DFT results

1. TaSbS<sub>5</sub> (I4mm, No. 107): MACE-MPA-0 (machine-learned potential) volume 35 Å³/atom
2. DyMn2Ge (Pnma): GGA-PBE volume 18 Å³/atom
3. SnGeSi<sub>2</sub>O<sub>8</sub> (Imm2, No. 44): r2SCAN meta-GGA volume 9 Å³/atom
4. rock-salt RbH (Fm-3m), -0.75% biaxial strain in the (001) plane: GGA-PBE volume 27 Å³/atom [observed: unstrained RbH (Fm-3m): volume 27.50 Å³/atom (diffraction)]